Nb₂Ru₅Ta₂Ti (space group P4/mmm), at 2.5 GPa / r²SCAN / lattice constant a 3.054 Å / lattice constant c 16.52 Å / density 11.87 g/cm³ / mean distance to the nearest neighbour 2.683 Å / shortest distance from Ta to its first shell of neighbours 2.660 Å / longest distance from Ta to its first shell of neighbours 3.373 Å
O₆SnSr₂Ti (space group I4/m), -1.5% biaxial strain in the (100) plane / PBEsol / energy relative to the unstrained cell 6.409 meV/atom / mean in-plane stress, positive in tension -5.340 GPa
Sn5STe4 (space group I4/mmm) / PET-MAD-S 1.6 (machine-learned potential) / bulk modulus 40 GPa
Cr₃Si₄Ta (space group R3) / PBEsol / density 7.274 g/cm³ / mean distance to the nearest neighbour 2.343 Å / lattice constant a 6.566 Å / lattice constant c 8.240 Å / mean distance from the Ta site to its 13 nearest neighbours 2.694 Å
O₈PbRu₃ (space group C2/m), -3% uniaxial strain along [001] / r²SCAN / density of states within about 0.4 eV of the Fermi level 0.543 states/eV per atom
C₆Si₅V (space group P4̄m2), at 2.5 GPa / GFN1-xTB (tight binding) / volume 11.0 Å³ per atom
potassium trifluorochromate(II) (space group Pm3̄m), at 8 GPa / PBEsol / density of states within about 0.2 eV of the Fermi level 0.163 states/eV per atom / spin polarisation near the Fermi level 100 % / largest spin moment on one atom 3.497 μB [lab value: KCrF3 (monoclinic perovskite (I112/m), C2/m) at ambient pressure: ordered moment = 3.34 μB (for Cr, 10 K, neutron powder diffraction)]
CuInSn (space group I4mm), at 1 GPa / r²SCAN (remark: doubtful) / density of states within about 0.2 eV of the Fermi level 0.456 states/eV per atom / mean Fermi velocity 9.796 10⁵ m/s
Ag₂CdPb (space group Pmm2) / SevenNet-l3i5 (machine-learned potential) / volume 22.5 Å³ per atom
Al₂CuRh (space group P4/mmm) / PET-OMat-S (machine-learned potential) / volume 13.4 Å³ per atom
N₅TaV₄ (space group P6̄m2) / PBEsol / volume 8.9 Å³ per atom
Al₃GaN₄ (space group Pm), -1% biaxial strain in the (010) plane / PBEsol / mean electron mass 0.28 electron masses
CdO₂Sn (space group Cmc2₁) / rVV10 / calculated smallest direct gap 1.211 eV
BaRh2P2 (space group I4/mmm) / PBEsol / calculated band gap 0.00 eV [lab value: band gap = 0 eV (a metal, no gap)]
GaInN₈Sc₂Y₄ (space group Pm) / PET-OMat-S (machine-learned potential) / volume 13.1 Å³ per atom
cubic germanium(II) sulfide (space group Fm3̄m) / PBEsol / longitudinal speed of sound in a polycrystal 5.610 km/s / transverse speed of sound in a polycrystal 3.425 km/s / elastic Debye temperature 422.1 K
Mg3La (space group Fm-3m) / vdW-DF-cx / volume 26.1 Å³ per atom [lab value: volume = 26.29 Å³/atom (diffraction)]
BiFeO₆Sr₂ (space group Fm3̄m) / r²SCAN (remark: not the ground state) / net moment 0.31 μB per atom
orthorhombic tridymite (silicon dioxide) (space group C222₁), +1.5% uniaxial strain along [100] / WC / energy relative to the unstrained cell 0.599 meV/atom / uniaxial stress, positive in tension 0.909 GPa
IrRu (space group P4/mmm), +2.25% biaxial strain in the (001) plane / r²SCAN / calculated band gap 0.00 eV
C₂SiSn₃ (space group P3m1) / MACE-MPA-0 (machine-learned potential) / volume 19.0 Å³ per atom
Al₂AsP (space group P4̄m2) / PBEsol / energy of formation -0.50 eV per atom
In8Se5S3 (space group Cm) / LDA / mean electron mass 0.08 electron masses
Bi₂O₆PbTi (space group R3), -1% biaxial strain in the (0001) plane / LDA+U / calculated smallest direct gap 2.161 eV